Simulation summary

NdN (F-43m) / r²SCAN / volume 20.9 Å³ per atom [measured: NdN (Fm-3m): volume = 16.90 Å³/atom (diffraction)]
Pt4In (P4/m) / r²SCAN / volume 16.0 Å³ per atom